First-principles data

When ZnHg3S2Se2 (Cm) is calculated with Stillinger-Weber (force field), the mean atomic volume is 25 Å³/atom.
We ran PBE on CdHgTe2 (P3m1) (+1.2% uniaxial strain along [1-100]) and found that its mean atomic volume is 37 Å³/atom.
When WO3 (P-42_1m) is calculated with PBEsol, the mean atomic volume is 14 Å³/atom. When WO3 (P21/c) is measured, the volume is 13.22 Å³/atom (diffraction).
When Mg2PbI6 (R3m) is calculated with PBE+D3(BJ), the mean atomic volume is 36 Å³/atom.